Calculated properties

Compound	Symmetry	System	Functional	Remark	Cell volume per atom [Å³ per atom]	experiment
Ga2Al2SbAs3	#156	-	MACE-MPA-0 (machine-learned potential)	-	25	-
LaBiTe	#129	-	r²SCAN	-	33	-
AgZn2GaO4	C2	-	GGA-PBEsol	doubtful: it relaxed to a cell whose proportions differ from the given one's by over 8%	13	-
α-NaCoO2	-	uniaxial strain ε = +1% along [1-100]	PET-OMat-S (machine-learned potential)	-	10	-
BaMgSbH	#129	-	SCAN+rVV10	-	25	-
ScAg5As	#123	-	LDA	-	18	-
NaAuTe2	#12	(001) in-plane biaxial strain of +1%	SOGGA	-	31	-
MgZr2Pt9	#123	(110) in-plane biaxial strain of +1%	EAM (force field)	-	17	-
NbRu2Al3	#123	-	LDA	-	14	-
Mg3Zn3S5Se	P1	-1.2% uniaxial strain along [100]	PET-OMAD-S (machine-learned potential)	-	21	-
Ti2Fe7	#69	-	GGA-PBEsol	-	12	-
TiNb3S4Se4	#156	-	HSE06+D3(BJ)	-	20	-
MgCu5S3Te3	#156	-	GGA-PBEsol	-	21	-
Na3InCl6	#146	at a pressure of 2 GPa	GGA-PBEsol	-	23	-
fcc Al	-	-	PET-OMat-S (machine-learned potential)	-	16	volume 16.41 Å³/atom (diffraction)
WCo2Ni	#123	-	MS1	-	11	-
InTe	#221	at a pressure of 6 GPa	GGA-PBEsol	-	25	InTe (Fm-3m) at ambient pressure: volume 29.22 Å³/atom (diffraction)
MnCo2PtNi4	#123	-	SevenNet-0 (machine-learned potential)	-	12	-
TiSnPtSe6	#149	at a pressure of 8 GPa	r2SCAN+rVV10	-	21	-
Ta8NiC4S8	#166	-	GGA-PBEsol	-	15	-
Pd2Pb	#194	(0001) in-plane biaxial strain of -2%	r²SCAN	-	18	-
Cs6TeSO8F2	F-43m	+1.5% biaxial strain in the (111) plane	GGA-PBEsol	-	25	-
TiAlO3	#160	-	GGA-PBEsol	-	10	-
Mn4SSe2Te	#25	at a pressure of 2 GPa	GGA-PBEsol	-	23	-
Kr	#225	-	rVV10	-	42	-
B2 VRu	-	uniaxial strain ε = +2.4% along [111]	SCAN	-	13	unstrained VRu (Pm-3m): volume 13.50 Å³/atom (diffraction)
Mn4Pt2ZnCu	#21	-	HSE06	-	15	-
Mo4Ag	I4/m	-	HSE06	-	16	-
PbMoF6	#149	uniaxial strain ε = -3% along [0001]	GGA-PBEsol	-	17	-
Zr2Ni4ZnAl	#164	-	SevenNet-0 (machine-learned potential)	-	15	-
SiTe2	#205	-	HSE06	-	25	-
Sr2HfTiSe6	#99	at a pressure of 1.5 GPa	GGA-PBEsol	-	25	-